GGA-PBEsol predicts that FePtRhV (space group No. 47) (+1% [001] uniaxial strain) (remark: doubtful) has an average volume per atom of 13.2 A^3/atom. GGA-PBEsol gives Ga4NP3 (space group P3m1) an average volume per atom of 17.9 A^3/atom. WC gives AuBaSn₃ (space group No. 107) an average volume per atom of 27.9 A^3/atom. As measured, it has a volume of 27.75 Å³/atom (293 K, diffraction). GGA-PBEsol gives Ag₂Mg₃Rh (space group No. 123) an average volume per atom of 16.7 A^3/atom.